First-principles data

ZnScTlSSe3 (P1); WC; atomic volume 26.0 Å³ per atom
ilmenite-type magnesium metagermanate (R-3), under uniaxial strain of +0.5% in the [0001] direction; AK13; calculated lowest direct bandgap 5.466 eV [measured: unstrained MgGeO3 (Pbca): optical gap = 5.68 eV (polycrystal, 295 K, diffuse reflectance)]
BaCa4Te5 (C2/m), -3% biaxial strain in the (001) plane; r²SCAN; min. optical phonon freq. at Γ (imag. as negative) 57.36 1/cm
NbSi4C5 (I-4m2); PBEsol; formation energy -0.05 eV/atom
TiVWN3 (P-6); r²SCAN; DOS within ~0.2 eV of E_F 0.075 states/eV per atom
Hf6PtAl2 (P-62m), biaxial ε_∥ = -1%, (11-20) plane; SevenNet-0 (machine-learned potential) (remark: without LO-TO splitting); highest phonon wavenumber at q = 0 (without LO–TO splitting) 233 1/cm
BaLaIn2 (P4/mmm); AM05; DOS within ~0.2 eV of E_F 0.725 states/eV per atom; average v_F 3.998 10⁵ m/s
RbCl2F (P4/mmm), under uniaxial strain of +1% in the [100] direction; SCAN; elastic strain energy 0.115 meV atom⁻¹; stress along the uniaxial loading direction (positive for tension) 0.248 GPa
AlB2-type zirconium diboride, biaxial ε_∥ = +1%, (10-10) plane; MS1; atomic volume 10.4 Å³ per atom [measured: unstrained ZrB2 (P6/mmm): volume = 10.18 Å³/atom (diffraction)]
Ir2Ni (Immm); r²SCAN; min. optical phonon freq. at Γ (imag. as negative) 149.3 1/cm; total EPC strength λ 0.371; electronic mean free path ℓ at 300 K 5.952 nm
VNbO5 (P4/nmm); HSE06+D3; calculated lowest direct bandgap 2.990 eV
InBiCl6 (P312); BEEF-vdW (remark: without LO-TO splitting); highest phonon wavenumber at q = 0 (without LO–TO splitting) 242 1/cm
CdHgZn2Te4 (Cm); DD-RSH-CAM; calculated lowest direct bandgap 1.450 eV
MgSbS2Br (C2/m); PBEsol; conduction-band effective mass 0.38 m_e
Y2Sc (Cmcm), using the La2Sc cell parameters; rev-vdW-DF2; DOS within ~0.4 eV of E_F 1.899 states/eV per atom
CaRhAl5 (P4/mmm); PBEsol; c33 162.0 GPa; c44 71.76 GPa; Poisson's ratio from the Hill-averaged bulk and shear moduli 0.202; v_L (polycrystal) 6.851 km s⁻¹; v_t (polycrystal) 4.189 km s⁻¹; Debye temperature from elastic constants 526.6 K
Au3Hg2 (I4/mmm); PBEsol; bulk elastic modulus 127 GPa
Zr2InAlC (P4/mmm); PET-OMAD-S (machine-learned potential); G_VRH 65.46 GPa; E_VRH 168.3 GPa; c11 263.9 GPa; c12 58.34 GPa; c13 81.50 GPa; c33 210.0 GPa
Cs3KAu2P2 (Pm), using the Cs3KAg2P2 cell parameters; DSH+SOC; calculated band-gap energy 1.74 eV
1T-niobium diselenide; BEEF-vdW; min. optical phonon freq. at Γ (imag. as negative) 141.1 1/cm
wurtzite AlP (P63mc); PBEsol (remark: without LO-TO splitting); highest phonon wavenumber at q = 0 (without LO–TO splitting) 433 1/cm
TaMo8 (I4/mmm), at a pressure of 4.5 GPa; HSE06 (remark: without LO-TO splitting); highest phonon wavenumber at q = 0 (without LO–TO splitting) 301 1/cm
In3Al2As2P3 (Imm2); vdW-DF3-opt1; formation energy -0.34 eV/atom
InAl2Ga3N6 (P1); PBEsol; conduction-band effective mass 0.20 m_e